{"compound": "intermetallic HfPtCo4", "space_group": "F-43m, No. 216", "method": "PBEsol", "spin polarisation near the Fermi level [%]": -63.91, "largest spin moment on one atom [μB]": 1.395}
{"compound": "AgCO3", "space_group": "R-3c, No. 167", "method": "HSE06", "calculated band gap [eV]": 0.00}
{"compound": "TaNbS", "space_group": "P21/m", "system": "2 + 2 superlattice", "method": "HSE06+D3(BJ)", "formation energy [eV per atom]": -0.86}
{"compound": "Ti2Cd", "space_group": "I4/mmm", "method": "HSE06", "formation energy [eV per atom]": -0.09}
{"compound": "lithium yttrium copper phosphide LiYCu2P2", "space_group": "P-3m1, No. 164", "method": "PBEsol", "volume [Å³ per atom]": 14.4}
{"compound": "Cr3Ge", "space_group": "Pm-3n", "method": "r2SCAN", "lattice constant a [Å]": 4.547, "density [g/cm³]": 8.078, "mean distance to the nearest neighbour [Å]": 2.340, "mean distance from Cr to its 14 nearest neighbours [Å]": 2.642, "measured": "a = 4.623 Å (β-W type), density 7.28 g/cm³ (cubic)"}
{"compound": "Eu2Ir3Pt", "space_group": "R-3m", "method": "r2SCAN", "magnetic moment [μB per atom]": 2.13}
{"compound": "Co2PtPdCuSi", "space_group": "P-4m2, No. 115", "system": "2/2 SL", "method": "PBEsol", "calculated band gap [eV]": 0.00}
{"compound": "ordered Mg0.5Zn0.5O", "space_group": "P3m1, No. 156", "system": "2/2 SL", "method": "PBEsol", "shear modulus (Hill average) [GPa]": 43.24, "Young's modulus (Hill average) [GPa]": 116.9, "Poisson's ratio (Hill average)": 0.351, "longitudinal speed of sound in a polycrystal [km/s]": 6.647, "transverse speed of sound in a polycrystal [km/s]": 3.183, "elastic Debye temperature [K]": 467.6}
{"compound": "WC-type ZrTe", "method": "SCAN", "reflectance at 589 nm [%]": 41.88, "refractive index at 589 nm": 3.482, "extinction coefficient at 589 nm": 1.969, "refractive index at 193 nm": 1.983, "extinction coefficient at 193 nm": 2.473}
{"compound": "LaYScGaC", "space_group": "Pmm2", "system": "2 + 2 superlattice", "method": "OFR2", "remark": "doubtful: it includes the strain energy of another functional's geometry", "formation energy [eV per atom]": -0.53}
{"compound": "intermetallic LaYMnRh2", "space_group": "Pmmm, No. 47", "system": "1/1 SL", "method": "BEEF-vdW", "remark": "doubtful: it includes the strain energy of another functional's geometry", "formation energy [eV per atom]": -0.57}
{"compound": "intermetallic YNiCuZn", "space_group": "R3m, No. 160", "method": "PBEsol+DMFT", "largest lasting moment of a d shell in the paramagnet [μB]": 0.048, "largest instantaneous moment of a d shell [μB]": 0.944, "mass enhancement of the quasiparticles": 1.092}
{"compound": "tiemannite (HgSe)", "method": "LDA", "volume [Å³ per atom]": 28.0, "measured": "volume 28.07 Å³/atom (diffraction)"}
{"compound": "Sn4S2Se5Te", "space_group": "P3m1, No. 156", "method": "PBEsol", "calculated band gap [eV]": 0.00}
{"compound": "platinum germanide PtGe2", "space_group": "Fm-3m, No. 225", "method": "LDA", "density of states within about 0.4 eV of the Fermi level [states/eV per atom]": 0.447}